First-principles data

vdW-DF3-opt2 predicts that AgAlTe2 (I-42d) has an average volume per atom of 31 Å³ per atom. As measured, it has a volume of 29.31 Å³/atom (diffraction). optB86b-vdW predicts that cubic Laves phase ScIr2 has an average volume per atom of 17 Å³ per atom. In experiments on it, the volume is 16.53 Å³/atom (diffraction). LDA predicts that LaVO4 (P2_1/c) (remark: without LO-TO splitting) has a highest optical phonon frequency at Γ of 902 cm^-1. Experiment gives it a highest zone-centre phonon of 882 cm⁻¹ (single crystal, polarized Raman). HSE06 gives CaO a calculated minimum direct band gap of 5.74 eV. Experimentally, CaO (Fm-3m) has a smallest direct gap of 6.88 eV (NaCl structure, 2 K, at X). r2SCAN+rVV10, corrected for spin-orbit coupling predicts that D022 TaPd3 has a ΔE_f of -0.5 eV/atom. Experimentally, it has a formation enthalpy of -144.4 kJ/mol (direct synthesis calorimetry at 1473 K). vdW-DF3-opt2 gives Cr3B4 (Immm) an average volume per atom of 8 Å³ per atom. Experimentally, Cr3B4 (Immm) has a volume of 8.20 Å³/atom (diffraction). vdW-DF-cx gives L12 LaPd3 (Pm-3m) a lattice parameter along the a axis of 4.161 Å. When LaPd3 (Pm-3m) is measured, a = 4.228 Å (diffraction). r2SCAN with independent particles and r2SCAN's gap, at 589 nm predicts that alpha-CaF2 (on the r2SCAN structure) has a n of 1.51 and a linear birefringence of 0.000. When it is measured, the refractive index is 1.434 (fluorspar, at 589 nm). When CaF2 (Fm-3m) is measured, the size of the birefringence is 0.0025 (evaporated film, from columnar microstructure, optic axis normal to film). BEEF-vdW gives wurtzite ZnO (P63mc) an average volume per atom of 13 Å³ per atom. In the lab, ZnO (P63mc) shows a volume of 11.90 Å³/atom (293 K, diffraction). LDA predicts that rock-salt NaF (Fm-3m) has an ω_TO(Γ) of 276 cm^-1. Experimentally, it has a zone-centre TO phonon of 246.2 cm⁻¹ (300 K). AM05 predicts that MgAl2O4 spinel (Fd-3m) has an orientation-averaged shear modulus G of 98.7 GPa, a Young's modulus (isotropic average) of 252 GPa, a ν_iso of 0.276, an elastic stiffness c11 of 263 GPa, an elastic stiffness c12 of 150 GPa and an elastic stiffness c13 of 150 GPa. Measurements on it find a shear modulus of 110 GPa (spinel, 298 K), a Young's modulus of 273 GPa (ceramic), a Poisson's ratio of 0.268 (cubic, 293 K, polycrystal average from single-crystal data), a C11 of 282.9 GPa (cubic, single crystal, 298 K) and a C12 of 153.72 GPa (spinel, single crystal, 298 K). HSE06+D3 predicts that PrScO3 (Pnma) (remark: 4f levels left out) has a calculated minimum direct band gap of 6.17 eV. Experimentally, PrScO3 (Pnma) has a band gap of 4.74 eV. PBE+D3 predicts that galena (PbS) (Fm-3m) has an ω_TO(Γ) of 73.2 cm^-1. In experiments on PbS (Fm-3m), the zone-centre TO phonon is 67 cm⁻¹ (NaCl type, 77 K). PBE0 predicts that CsYTe3O8 (R-3) has an average volume per atom of 17 Å³ per atom. Experiment gives it a volume of 17.48 Å³/atom (298 K, diffraction). LDA gives HfAg (P4/nmm) a lattice parameter along the a axis of 3.365 Å and a c of 6.433 Å. B3LYP gives Ba3Ho2P4S16 (Pbcn) a lattice parameter along the a axis of 19.760 Å, a lattice parameter b of 10.575 Å and a c of 12.941 Å. As measured, it has a = 19.088, b = 10.248, c = 12.565 Å (293 K, diffraction, on the paper's own axes). LAK predicts that rock-salt EuSe has a lattice parameter along the a axis of 6.216 Å. As measured, it has a = 6.2 Å. r2SCAN predicts that Cu2ZnSiS4 (Pmn2_1) has a ΔE_f of -0.7 eV/atom. B3LYP gives brunogeierite (Fe2GeO4) an average volume per atom of 11 Å³ per atom. In experiments on it, the volume is 10.63 Å³/atom (diffraction). PBE0 gives Bi4O3(BO3)2 (P2_1/c) a lattice parameter along the a axis of 11.158 Å, a lattice parameter b of 6.667 Å, a c of 11.099 Å and a β of 90.71 degrees. PBEsol predicts that CrOCl (Pmmn) has a lattice parameter along the a axis of 3.128 Å, a lattice parameter b of 3.840 Å and a c of 8.176 Å. When CrOCl (Pmmn) is measured, a = 3.179 Å (on the paper's own axes). r2SCAN+D3 gives Li2WO4-I a lattice parameter along the a axis of 14.243 Å and a c of 9.506 Å. Experiment gives it a = 14.376, c = 9.616 Å (powder X-ray diffraction). rVV10 predicts that antifluorite Rb2O (Fm-3m) has a lattice parameter along the a axis of 6.795 Å. Experiment gives Rb2O (Fm-3m) a = 6.74 Å (fluorite, X-ray diffraction). r2SCAN+rVV10 predicts that TbN (Fm-3m) has a lattice parameter along the a axis of 4.912 Å. In experiments on it, a = 4.92 Å.